Task: estimate the r2SCAN+U result for Ba2CoPtO6 (space group No. 12).
Answer: net moment 0.00 μB/atom

Q: What does r²SCAN give for TiVN2 (space group No. 141)?
A: The net moment is 0.00 μB/atom.

Q: What does r²SCAN give for Mn3GeC (space group No. 221)?
A: The energy of formation is -0.10 eV/atom.

Q: What does GGA-PBE give for HgSe (space group No. 181)?
A: The energy of formation is -0.12 eV/atom.
Experiment gives HgSe (sphalerite, F-43m) a formation enthalpy of -58.6 kJ/mol.

Task: estimate the r2SCAN+rVV10 result for Ag3SI (space group R3).
Answer: volume 23.0 Å³/atom
Experiment gives Ag3SI (R3) a volume of 23.06 Å³/atom (diffraction).

Task: estimate the GGA-PBE result for Eu2ScO3Cl (space group No. 129).
Answer: energy of formation -2.98 eV/atom

Q: What does r²SCAN give for OsBe3 (space group No. 59)?
A: The net moment is 0.00 μB/atom.

Q: What does r2SCAN+rVV10 give for ThPbBi (space group No. 129)?
A: The density is 11.47 g/cm³, the energy above competing phases is 39 meV/atom, the cohesive energy is 4.55 eV/atom and the states at Fermi level is 0.62 per eV per atom.

Q: What does r²SCAN give for LiMn2C2 (space group No. 139)?
A: The density is 4.00 g/cm³, the energy above competing phases is 256 meV/atom, the cohesive energy is 4.48 eV/atom and the states at Fermi level is 0.36 per eV per atom.

Task: estimate the HSE result for B5CN (space group No. 5).
Answer: theoretical band gap 2.64 eV

Q: What does HSE give for ordered Mg0.5Zn0.5B2C2 (space group No. 10)?
A: The energy of formation is 0.00 eV/atom.

Q: What does r²SCAN give for Sc2Mn3Al (space group No. 194)?
A: The net moment is 0.00 μB/atom.

Task: estimate the r²SCAN result for GdBO3 (space group No. 2).
Answer: energy of formation -3.28 eV/atom

Q: What does r2SCAN+U give for Mn3O4F (space group No. 63)?
A: The density is 4.30 g/cm³ and the energy above competing phases is 99 meV/atom.

Q: What does r²SCAN give for BiAsO4 (space group No. 88)?
A: The density is 7.60 g/cm³, the energy above competing phases is -136 meV/atom and the cohesive energy is 4.18 eV/atom.
As measured, it has a density of 7.64 g/cm³ (tetrarooseveltite, scheelite type, from X-ray cell).

Q: What does r2SCAN+rVV10 give for Sb3AsS6 (space group P-1)?
A: The net moment is 0.00 μB/atom.

Task: estimate the r2SCAN+U+rVV10 result for rock-salt LiBr (space group No. 225).
Answer: volume 20.1 Å³/atom
In the lab, it shows a volume of 20.81 Å³/atom (diffraction).

Task: estimate the r²SCAN result for Ta2VPN (space group No. 63).
Answer: largest atomic moment 0.80 μB, magnetisation 0.00 T, size of the spin polarisation at Fermi level 0.0 % and lead of parallel spins over the best other order -19.1 meV per magnetic atom

Task: estimate the r2SCAN+D3 result for LiSrSb (space group No. 62).
Answer: energy of formation -1.16 eV/atom

Task: estimate the r²SCAN result for Ti2NbPt (space group No. 40).
Answer: largest atomic moment 0.37 μB, magnetisation 0.00 T, size of the spin polarisation at Fermi level 0.0 % and lead of parallel spins over the best other order -4 meV per magnetic atom

Q: What does r2SCAN+U fit to orders, Monte Carlo give for RbCrF3 (space group No. 152) (transition: Curie)?
A: The Curie temperature by the fit to orders is 77 K.

Q: What does r2SCAN+rVV10 give for TlBiGeS4 (space group No. 14)?
A: The density is 5.72 g/cm³, the energy above competing phases is -6 meV/atom and the cohesive energy is 3.52 eV/atom.

Q: What does r2SCAN+rVV10 give for RaCa2Cl6 (space group P-31m)?
A: The net moment is 0.00 μB/atom.

Q: What does r2SCAN+D4 give for ScHSe2 (space group No. 36)?
A: The density is 3.70 g/cm³ and the energy above competing phases is 29 meV/atom.

Q: What does r²SCAN give for SrPbScOsO6 (space group Cm)?
A: The largest atomic moment is 1.30 μB, the magnetisation is 0.00 T and the lead of parallel spins over the best other order is -77 meV per magnetic atom.

Q: What does r2SCANh give for BaZn2Ga2N4 (space group No. 8)?
A: The theoretical band gap is 2.39 eV.

Task: estimate the r2SCANh result for NaAu(CN)2 (space group R-3m).
Answer: volume 16.9 Å³/atom

Task: estimate the HSE result for Ra2BaWO6 (space group No. 148).
Answer: theoretical least direct gap 4.27 eV

Q: What does GGA-PBE give for Rb2KScF6 (space group No. 87)?
A: The volume is 19.1 Å³/atom.
Measurements on it find a volume of 18.27 Å³/atom (240 K, diffraction).

Task: estimate the r2SCAN+rVV10 result for Cs2Na2ZrTe4 (space group No. 21).
Answer: volume 42.6 Å³/atom

Task: estimate the a learned potential, on a structure that the potential relaxed and DFT didn't result for FeCo2 (space group No. 191).
Answer: volume by a learned potential, on a structure that it relaxed and DFT didn't 11.30 Å³ per atom, formation energy by a learned potential, on a structure that it relaxed and DFT didn't 0.091 eV per atom and energy above rivals by a learned potential, on a structure that it relaxed and DFT didn't 164 meV per atom

Task: estimate the the RPA on formation and cohesion (on PBEsol's orbitals) result for MgAgAs-type ScAuSn.
Answer: cohesive energy by the RPA 4.13 eV per atom